DFT results

[r2SCAN meta-GGA] IrRuNi2Si2 in P4mm (remark: doubtful: the cells may be in different spin or electronic states, so their differences needn't come from the stated change): mean atomic volume = 12.2 Å^3/atom
[PET-OMat-S (machine-learned potential)] ZnNi2Ga in P4/mmm (remark: without LO-TO splitting): highest Γ-point phonon frequency = 254 cm⁻¹
[HSE06 hybrid DFT] Rb2KTlBr4 in P2/m: computed band gap = 4.64 eV
[PBEsol+SOC] tetragonal Hf₄RhZr in P4/mmm: density of states N(E) averaged over approximately E_F ± 0.2 eV = 1.057 states/eV per atom
[OFR2] Ti2Cd in P63/mmc: mean atomic volume = 18.2 Å^3/atom [measured: Ti2Cd (I4/mmm): volume = 18.36 Å³/atom (diffraction)]
[HISS+SOC] monoclinic BiK₂S₄Y in P2/m, +1.5% uniaxial deformation along [100]: mean atomic volume = 26.6 Å^3/atom
[r2SCAN meta-GGA] tetragonal BiTi₂ in I4/mmm (remark: without LO-TO splitting): highest Γ-point phonon frequency = 270 cm⁻¹
[r2SCAN meta-GGA] Co8Al3C in P422: net spin moment = 0.93 μB/atom
[r2SCAN+D4] rhombohedral AlInP₂ in R3m, (112̄0) in-plane biaxial strain of +1%: relative permittivity ε_r (electronic contribution, averaged over directions) = 8.374, n_∞ (orientational average) = 2.894 [measured: AlInP2 (alloy, F-43m): refractive index = 2.9251 (film, at 1735.21 nm, spectroscopic ellipsometry at 1.735 µm)]
[PBEsol+D3(BJ)] Ca3BPO3 in P63/mmc (remark: doubtful): harmonic average of the effective mass of holes over crystal directions = 1.374 m_0
[PET-OMat-S (machine-learned potential)] hexagonal Au₂Ga₂HfSr in P6̄m2: C44 = 25.95 GPa, VRH Poisson's ratio = 0.278, isotropic aggregate V_P = 3.497 km s⁻¹, transverse wave speed c_T in a polycrystalline solid = 1.938 km s⁻¹, Debye temperature derived from elastic moduli = 230.0 K
[HSE06+D3(BJ)] monoclinic CaCdCl₂F₂ in P2/m (remark: doubtful: this method may have relaxed the cell to another structure than the given one): mean atomic volume = 19.7 Å^3/atom
[evGW0@r2SCAN] rhombohedral Ag₂Cl₆NaSc in R3: computed direct gap E_g,dir = 5.505 eV
[DFT-LDA] cubic H₆Rb₂Si in Fm3̄m: harmonic average of the effective mass of holes over crystal directions = 1.075 m_0, G_VRH = 12.45 GPa, polycrystalline Young's modulus (Hill) = 31.93 GPa, C11 = 39.16 GPa, C12 = 17.06 GPa
[optB88-vdW] hexagonal Ag₅Pt in P6̄2m (remark: doubtful: it includes the strain energy of another functional's geometry): enthalpy of formation = 0.02 eV/atom
[DFT (PBEsol)] InAl2B2N5 in Imm2: enthalpy of formation = -0.80 eV/atom
[DFT (PBEsol)] AgCu2I4 in P-42m, +2.4% biaxial strain in the (001) plane, other dimensions held (remark: without LO-TO splitting): highest Γ-point phonon frequency = 156 cm⁻¹
[DFT-LDA] monoclinic AlC₃Ge₃N in Pm: mean atomic volume = 11.5 Å^3/atom
[vdW-DF-C09] rhombohedral BrFILa in R3m: mean atomic volume = 27.6 Å^3/atom
[DFT (PBEsol)] Mg2ZrS2O2 in Cm: static dielectric constant κ = 13.4
[HSE06 hybrid DFT] CsSrBiBr6 in P312, +0.8% biaxial strain in the (11-20) plane: computed band gap = 4.50 eV
[HSE06 hybrid DFT] cubic NbTi₂ in Fd3̄m: density of states N(E) averaged over approximately E_F ± 0.2 eV = 0.720 states/eV per atom, spin polarisation near the Fermi level = -59.61 %, largest local magnetic moment (spin contribution) = 0.986 Bohr magnetons
[LDA+U] trigonal BrFeNaO₆ in P312: mean atomic volume = 11.1 Å^3/atom
[vdW-DF2] Al2PSb in R3m, +2.25% uniaxial strain along [0001]: lowest Γ-point phonon frequency excluding acoustic modes (imaginary reported as negative) = 47.41 cm⁻¹